Simulation summary

SnPdNiAg (P3m1, trigonal) | r²SCAN (remark: doubtful) | DOS within ~0.2 eV of EF: 0.553 states/eV per atom
alpha-tin(II) oxide (P4/nmm, tetragonal) | rVV10 | E − E(Cmce): -116.4 meV atom⁻¹
Pb4SSeTe2 (Pmm2, orthorhombic), under biaxial strain of +1.6% in the (010) plane, other dimensions fixed | GGA-PBEsol | strain-induced change in total energy: 6.128 meV atom⁻¹ | mean in-plane stress σ∥ (positive = tensile): 1.911 GPa
NbW2TiC4 (Pmm2, orthorhombic), pressure: 15 GPa | SevenNet-l3i5 (machine-learned potential) | atomic volume: 10 Å³/atom
ScInGa2O6 (Cm), +2% biaxial strain in the (001) plane | GGA-PBE | atomic volume: 13 Å³/atom
AgYGe (P-62m, hexagonal), uniaxial [11-20] strain of -3% | r²SCAN (remark: doubtful: the k-mesh, or the interpolation on it, may be too coarse) | DOS within ~0.2 eV of EF: 0.104 states/eV per atom
WTa (Cmmm, orthorhombic), uniaxial [010] strain of -3% | rSCAN | DOS within ~0.2 eV of EF: 0.756 states/eV per atom | Fermi velocity averaged over the Fermi surface: 6.328 10⁵ m/s
CsNaPb2Br6 (P4/mmm), at 2 GPa | PBEsol+D3(BJ) | atomic volume: 36 Å³/atom
NiCo3Fe4 (Cmmm, orthorhombic) | r²SCAN | magnetic moment per atom: 2.3 Bohr magnetons per atom
AlGaN2 (P3m1, trigonal) | GLLB-SC | electron band mass: 0.31 mₑ
YBaAs (I4/mmm, tetragonal), biaxially strained by -1% in the (110) plane | GGA-PBE | lattice strain Δd/d0 of the (110) planes: 0.484 %
Al2GaInO6 (P-3m1, trigonal) | PBE+D2 | hole effective mass (harmonic mean over directions): 1.488 mₑ
calcium monosilicide (P63/mmc, hexagonal) | revPBE (remark: doubtful: it includes the strain energy of another functional's geometry) | heat of formation: 0.0 eV atom⁻¹ [expt.: CaSi (Cmcm): formation enthalpy -99.2 kJ/mol (give or take 0.023, at 298 K, from vapour pressures by Knudsen effusion)]
tantalum monoarsenide (I41md, tetragonal) | LDA | bulk modulus K: 199 GPa
Cs2Au2Zr2PN3 (Fmm2) | GGA-PBEsol | hole effective mass (harmonic mean over directions): 0.335 mₑ
CrTi3CN3 (Cm, monoclinic), uniaxial [001] strain of -2% | r²SCAN | atomic volume: 9 Å³/atom
SnSiO4 (Pmn21, orthorhombic) | HSE06@PBE | calculated band-gap energy: 3.9 eV
Zn3GeO4 (R3m, rhombohedral), under biaxial strain of +1.5% in the (0001) plane, other dimensions fixed | LDA (remark: doubtful: the gap is so narrow that the bands may be crossed or inverted) | calculated smallest direct gap: 0.617 eV
Mg5S4Te (I-4m2, tetragonal) | vdW-DF-cx | electron band mass: 0.27 mₑ
AlB2-type NbB2 (P6/mmm) | r²SCAN | atomic volume: 9 Å³/atom
Co3Ru3Nb2 (P-4m2, tetragonal), uniaxial [100] strain of -0.5% | GGA-PBEsol | DOS within ~0.2 eV of EF: 1.087 states/eV per atom | strain-induced change in total energy: 0.247 meV atom⁻¹ | tension-positive uniaxial stress: -0.965 GPa
In3Te2S (P-3m1, trigonal) | SevenNet-l3i5 (machine-learned potential) | bulk modulus K: 43 GPa
scandium orthoaluminate (R32, rhombohedral), biaxially strained by -1% in the (0001) plane | GGA-PBE | atomic volume: 10 Å³/atom [expt.: unstrained ScAlO3 (Pnma): volume 9.30 Å³/atom (diffraction)]
Ni6CoPd (P4/mmm, tetragonal) | MACE-MPA-0 (machine-learned potential) | bulk modulus K: 207 GPa